According to PET-OMat-S (machine-learned potential), tetragonal ZnPbBi2 (space group P4/mmm) has a volume of 29 Å³/atom.

At the GGA-PBEsol level, wolframite-type MgMoO4 (space group P2/c) shows a volume of 11 Å³/atom. Measurements on MgMoO4 (C2/m) find a volume of 13.23 Å³/atom (293 K, diffraction).

At the SevenNet-0 (machine-learned potential) level, monoclinic Al3Ga3N3P2As (space group Pm) (m/n superlattice, m = 1, n = 1) shows a volume of 16 Å³/atom.

According to TM, tetragonal MoCr5Al2 (space group P-4m2) has a volume of 12 Å³/atom.

At the r²SCAN level, Nb3Rh (space group Pm-3n) shows a volume of 17 Å³/atom. Experiment gives it a volume of 16.73 Å³/atom (diffraction).

At the r²SCAN level, Sc3InSe3S3 (space group R3) (1 + 1 superlattice) shows a volume of 23 Å³/atom.

According to PET-OMAD-S (machine-learned potential), hexagonal tantalum diboride has a volume of 9 Å³/atom. Measurements on it find a volume of 8.90 Å³/atom (diffraction).

At the GGA-PBEsol level, monoclinic TaNiPt (space group C2/m) (m/n superlattice, m = 2, n = 2) shows a volume of 15 Å³/atom.